DFT results

monoclinic W4S5Te3 (No. 6), at 2 GPa
functional: PBE+D3(BJ)
remark: doubtful: the gap is so narrow that the bands may be inverted
directionally averaged hole effective mass (harmonic mean): 1.175 m₀

rhombohedral NiCo3GeSi3 (No. 146), (0001) in-plane biaxial strain of +2%
functional: PET-OMat-S (machine-learned potential)
volume per atom: 11.6 Å³ per atom

rhombohedral Al4GaPAs4 (No. 160), (0001) in-plane biaxial strain of -1%
functional: BLYP
calculated band gap: 1.45 eV

orthorhombic NiPtCoMn (No. 47), (100) in-plane biaxial strain of -2.25%
functional: DFT-PBEsol
remark: doubtful
DOS near EF (about ±0.2 eV): 1.084 states/eV per atom
spin polarization near the Fermi level: 30.76 %
strain-induced change in total energy: 14.62 meV per atom

rhombohedral Pb3Ge3WO12 (No. 146), (0001) in-plane biaxial strain of -1%
functional: PET-OMat-S (machine-learned potential)
volume per atom: 17.9 Å³ per atom

ZrSnS4, sheet, +2% uniaxial strain in its plane, at right angles to a shortest lattice vector, other dimensions held
functional: DFT-PBE
remark: without LO-TO splitting
highest optical phonon frequency at Γ: 330 cm⁻¹

tetragonal AlLiCs2I6 (No. 123)
functional: PET-MAD-S 1.6 (machine-learned potential)
volume per atom: 40.1 Å³ per atom

cubic niobium carbide (No. 216), [111] axis strained uniaxially by -0.75%
functional: PET-OMat-S (machine-learned potential)
strain-induced change in total energy: 0.334 meV per atom
applied uniaxial stress (σ > 0 for tension): -1.121 GPa

PbGeSi4N8 (R3m)
functional: rSCAN
average electron effective mass: 0.33 m₀

monoclinic GeSiO4 (No. 9), (100) in-plane biaxial strain of -1%
functional: DFT-PBEsol
remark: doubtful
directionally averaged hole effective mass (harmonic mean): 6.003 m₀

monoclinic NiCoFe2B2 (No. 8)
functional: DFT-PBEsol
enthalpy of formation: -0.32 eV atom⁻¹

Ta2O5 (Pmmn), -1% biaxial strain in the (100) plane
functional: DFT-PBE
remark: doubtful: the cell's symmetry or starting geometry may have kept it from a lower structure
unit-cell edge length a: 3.896 Å
density: 7.503 g/cm^3
⟨dNN⟩: 1.942 Å
min. Ta–1NN distance: 1.903 Å
distance from Ta to its farthest first-shell neighbor: 2.200 Å
relative change in the (100) interplanar spacing: 0.821 %
measured: unstrained Ta2O5 (phase not stated): density 8.2 g/cm³ (given as specific gravity)

CuF2, sheet, -1.2% biaxial strain in its plane
functional: DFT-PBE
total magnetic moment per atom: 0.33 μB/atom

trigonal ZrHf2O6 (No. 164)
functional: DFT-PBE
calculated direct band gap: 3.771 eV

tetragonal TaTiC2 (No. 123)
functional: DFT-PBEsol
remark: without LO-TO splitting
highest optical phonon frequency at Γ: 641 cm⁻¹

cubic Zn2K (No. 227)
functional: DFT-PBE
volume per atom: 25.0 Å³ per atom

Ag4CTe6O (P-62m)
functional: RPBE
remark: doubtful: it includes the strain energy of another functional's geometry
enthalpy of formation: 0.23 eV atom⁻¹

InGa3Al2P6 (R3), -1% uniaxial strain along [1-100]
functional: DFT-PBEsol
unit-cell edge length a: 6.693 Å
c lattice constant: 19.27 Å
density: 3.732 g/cm^3
⟨dNN⟩: 2.366 Å
min. Ga–1NN distance: 2.357 Å
distance from Ga to its farthest first-shell neighbor: 2.389 Å

monoclinic Zn4S3O (No. 8), (010) in-plane biaxial strain of -1.2%
functional: DFT-PBEsol
volume per atom: 17.0 Å³ per atom

Al2PAs (R3m), +3% biaxial strain in the (0001) plane
functional: DFT-PBEsol
calculated direct band gap: 1.582 eV

rhombohedral MoWS4 (No. 160)
functional: PBE+D3(BJ)
calculated direct band gap: 1.562 eV
measured: Mo0.5W0.5S2 (alloy, P63/mmc): smallest direct gap 1.86 eV (300 K, A exciton transition energy, exciton binding not added)

trigonal NbHf4CrN6 (No. 164), [0001] axis strained uniaxially by +2.4%
functional: HSEsol
maximum local spin moment: 2.462 μB

WO3 (Pm-3m), +1% biaxial strain in the (001) plane
functional: PET-OMat-S (machine-learned potential)
remark: without LO-TO splitting
highest optical phonon frequency at Γ: 615 cm⁻¹

rhombohedral OsVNa2O6 (No. 148)
functional: DFT-PBEsol
density: 5.997 g/cm^3
⟨dNN⟩: 1.998 Å
unit-cell edge length a: 5.313 Å
c lattice constant: 13.02 Å
average distance from the V site to its 6 nearest neighbors: 1.870 Å

MnZrO3 (R3c)
functional: rigid-ion Morse (force field)
remark: without LO-TO splitting
highest optical phonon frequency at Γ: 872 cm⁻¹

ideal beta-cristobalite germanium dioxide
functional: DFT-PBE
unit-cell edge length a: 7.967 Å
density: 2.749 g/cm^3
⟨dNN⟩: 1.725 Å
measured: GeO2 (tetragonal, P42/mnm): density 6.24 g/cm³

trigonal CAS2 (No. 165)
functional: DFT-PBE
volume per atom: 13.2 Å³ per atom
measured: CaAl2Si2O8 (P-1): volume 12.87 Å³/atom (diffraction)

rock-salt HfN (Fm-3m)
functional: DFT-PBE
density: 13.58 g/cm^3
⟨dNN⟩: 2.275 Å
unit-cell edge length a: 4.549 Å
average distance from the Hf site to its 6 nearest neighbors: 2.275 Å
measured: density 13.94 g/cm³ (cubic, theoretical density), a = 4.51 Å (cubic, combustion-synthesized powder)

monoclinic MoNbTiSi6 (No. 3)
functional: MACE-MPA-0 (machine-learned potential)
lowest zone-center optical phonon frequency (negative if imaginary): 171.1 cm⁻¹

AlCl3 (C2/m)
functional: PBE+D3(BJ)
calculated band gap: 5.09 eV

trigonal selenium
functional: DFT-PBEsol
remark: doubtful: it relaxed to a cell whose proportions differ from the given one's by over 8%
C33: 98.01 GPa
C44: 43.72 GPa
polycrystalline Poisson's ratio ν (Hill average): 0.231
polycrystalline longitudinal sound velocity: 3.462 km s⁻¹
polycrystalline transverse sound velocity: 2.049 km s⁻¹
Debye temperature from elastic constants: 232.8 K
measured: C33 83.6 GPa (single crystal), C44 14.8 GPa (trigonal, single crystal, 298 K), Poisson's ratio 0.27, longitudinal speed of sound 3350 m/s (293 K), Debye temperature 153 K; Se (amorphous): transverse speed of sound 0.96 km/s (290 K)

orthorhombic SiSe2 (Ibam)
functional: r2SCAN+D3(BJ)
volume per atom: 28.0 Å³ per atom
measured: volume 28.28 Å³/atom (diffraction)